First-principles data

Within revTPSS, Ga2PSb [R3m, No. 160] is found to have a mean density of states in a window of roughly ±0.2 eV centred on EF of 0.031 states/eV per atom.
Al2SSe2 [C2/m, No. 12] was studied in DFT-PBEsol (remark: doubtful), where its CBM effective mass equals 0.39 m0.
Within PET-MAD-S 1.6 (machine-learned potential), SnSb2As [Pmm2, No. 25] is found to have a volume of 27.9 Å³ per atom.
Mn4Rh4BiSb3 [P-43m, No. 215] was studied in r2SCAN+rVV10, where its net spin moment equals 1.24 μB/atom.
MgHgTe2 [Pmn21] was studied in DFT (r2SCAN), where its harmonic mean of the directional hole effective masses equals 0.214 m0.
Within DFT-PBEsol, AuAgIn4 [P4/mmm, No. 123] is found to have a volume of 23.4 Å³ per atom.
Sc2Ni5RhB4 [Cmmm, No. 65] was studied in DFT (r2SCAN), where its mean density of states in a window of roughly ±0.4 eV centred on EF equals 0.476 states/eV per atom and its highest Gamma-point phonon wavenumber of the calculated cell equals 707.5 cm-1.
Within DFT (r2SCAN), LaPtNiZn [R3m, No. 160] is found to have a calculated bandgap of 0.00 eV.
Within WC, AlVO4 [Cmcm, No. 63] is found to have a calculated bandgap of 3.21 eV.
Within BEEF-vdW, CaCo2SiSb [I4mm] is found to have a mean density of states in a window of roughly ±0.2 eV centred on EF of 0.692 states/eV per atom.
MoAlSi [Fdd2] was studied in DFT (LDA), where its mean density of states in a window of roughly ±0.2 eV centred on EF equals 0.599 states/eV per atom.
AgInCl3Br [P1, No. 1] was studied in DFT-PBEsol, where its calculated bandgap equals 2.34 eV.
NbCrN [P4/nmm] (-2% uniaxial strain along [001]) was studied in MACE-MPA-0 (machine-learned potential), where its energy difference ΔE with respect to the unstrained lattice equals 3.131 meV/atom and its σ_uniaxial (tensile > 0) equals -4.986 GPa.
Sr3SeTe2 [Immm] was studied in PET-OMat-S (machine-learned potential), where its volume equals 35.8 Å³ per atom.
Measurements on GaSb (zinc blende, F-43m) at ambient pressure find a band gap of 0.72 eV (300 K, optical absorption). Within hybrid DFT (HSE06), zincblende GaSb [F-43m, No. 216] (under 4 GPa pressure) is found to have a calculated bandgap of 1.10 eV.
Cs4AuBr3 [Cmmm, No. 65] was studied in DFT-PBEsol, where its CBM effective mass equals 0.61 m0.